* chalcopyrite magnesium germanium arsenide: PBE highest zone-centre vibration of the computed cell 280.8 cm⁻¹
* (100) TaWMo surface (Fmm2), film 7.9 angstroms in thickness: EAM (force field) surface energy 2.62 J/m2
* Ga2AlAs3 (P1), Mg_Al defect (site 1 of 2), substitution level 1/4: PBEsol (remark: doubtful) substitution energy 0.76 eV
* yttrium fluoride (YF3) (P-3m1), (10-10) surface, film 10.2 angstroms in thickness: PBE surface energy 0.40 J/m2
* MnBi2Se2Te2 (P1), neutral Te_i defect, 28 atoms/cell: rVV10 net spin moment of the cell 0.000 μB, largest spin moment on one atom 4.112 μB
* Si2CGe (Pmc21), P substituting for Ge, 12.5% P: PBE density of states within about 0.4 eV of the Fermi level 0.137 states/eV per atom
* (010) Ta2As3P surface (Cm), film 6.7 angstroms in thickness: PBEsol mean distance to the nearest neighbour 2.504 Å, distance between the film's outermost nuclei 5.222 Å, shortest distance between two atoms 2.422 Å
* MoPtTe4 (P-6m2), Fe substituting for Mo, 1 in 4: rVV10 density of states within about 0.4 eV of the Fermi level 0.592 states/eV per atom, spin polarisation near the Fermi level 3.57 %, net spin moment of the cell 2.259 μB, largest spin moment on one atom 2.128 μB
* Pt3Se4Te2 (P3m1): PBE+D3(BJ) density of states within about 0.2 eV of the Fermi level 0.338 states/eV per atom
* (100) InAlP2 surface (P-4m2), film 6.0 angstroms in thickness: r2SCAN calculated smallest direct gap 1.014 eV [observed: Al0.5In0.5P (alloy, F-43m): smallest direct gap 2.69 eV (film, 5 K)]
* (11-20) TiMoN2 surface (P-6m2), film 5.7 angstroms in thickness: PBE work function 3.58 eV
* low quartz (silica), (0001) surface, film 9.1 angstroms in thickness: PET-OMAD-S (machine-learned potential) surface energy 2.34 J/m2 [observed: SiO2 (quartz, P3121): mean surface energy 0.78 J/m² (powder)]
* Pr2TiAlO6 (R-3): MACE-MPA-0 (machine-learned potential) volume 11.6 Å³/atom
* HfW2MoN4 (Pm): LDA density of states within about 0.4 eV of the Fermi level 0.396 states/eV per atom, energy of mixing from W3MoN4 and Hf3MoN4 in the Pmn21 structure -91.53 meV/atom
* NaGe3P3 (Pmc21), As_P defect (site 1 of 3), substitution level 1/12: PBEsol+D3 (remark: doubtful: it includes the strain energy of another functional's geometry) substitution energy 0.04 eV
* (001) WMo surface (Imma), film 4.4 angstroms in thickness: PBEsol density of states within about 0.2 eV of the Fermi level 0.858 states/eV per atom
* Zn2Sc3GaO8 (R-3m): r2SCAN+D3(BJ) hole mass (harmonic mean over directions) 1.261 m_e, shear modulus (Hill average) 78.10 GPa, Young's modulus (Hill average) 203.8 GPa, highest zone-centre vibration of the computed cell 660.8 cm⁻¹, energy of mixing from ZnGa2O4 and ZnSc2O4 in the Fd-3m structure 25.14 meV/atom, Poisson's ratio (Hill average) 0.305
* Fe3Ag (Pm-3m): EAM (force field) transverse speed of sound in a polycrystal 2.256 km/s, elastic Debye temperature 314.5 K
* rock-salt PbSe (Fm-3m), (001) surface, 12.2 Å film: PBEsol electron affinity 3.63 eV [observed: PbSe (Fm-3m): electron affinity 4.2 eV]
* Os4Cd3Si3 (C2/m), neutral Cd-on-Os antisite (next to 5 Cd, 4 Os and 4 Si), 30-atom cell, from the pure elements: r2SCAN formation energy -0.06 eV
* ScNbSi2 (Pmc21): PET-OMAD-S (machine-learned potential) formation energy -0.81 eV/atom
* A15 niobium-germanium, Bi_Ge defect, substitution level 1/8: rev-vdW-DF2 (remark: doubtful) density of states within about 0.4 eV of the Fermi level 0.975 states/eV per atom
* Ti2CN (Pmmn): LDA density of states within about 0.2 eV of the Fermi level 0.288 states/eV per atom
* Ca3AsPO8 (R3m): PBE+D3(BJ) volume 12.1 Å³/atom
* (001) MoPt2-type VPt2 surface, film 8.4 angstroms in thickness: rev-vdW-DF2 surface energy 2.63 J/m2
* Ta6HgSn (Pm-3): SevenNet-l3i5 (machine-learned potential) volume 18.9 Å³/atom
* (110) chalcopyrite zinc tin phosphide surface (I-42d), film 6.0 angstroms in thickness: PBE0@PBE ionization potential 5.96 eV [observed: ZnSnP2 (I-42d): ionisation energy 5.2 eV]
* Zn3CdAs8 (C222), neutral As vacancy (next to 2 As, 1 Cd and 1 Zn), 24-atom cell: r2SCAN mean outward shift of the defect site's first shell of neighbours -0.100 Å, largest shift of a host atom 0.713 Å
* ilmenite-type magnesium metasilicate: PBEsol static dielectric constant 9.4 [observed: MgSiO3 (phase not stated): static permittivity 6 (ceramic, at 1 MHz)]
* (010) AgTlSe surface (Pnma), film 9.2 angstroms in thickness: LDA ionization potential 5.09 eV
* GeBi2Te4 (R-3m): PET-MAD-S 1.6 (machine-learned potential) (remark: doubtful: it includes the strain energy of another functional's geometry) formation energy -0.21 eV/atom [observed: formation enthalpy -0.169 eV/atom]
* (100) orthorhombic magnesium silicon nitride surface, film 13.2 angstroms in thickness: PBE (remark: doubtful: it includes the strain energy of another functional's geometry) surface energy 2.01 J/m2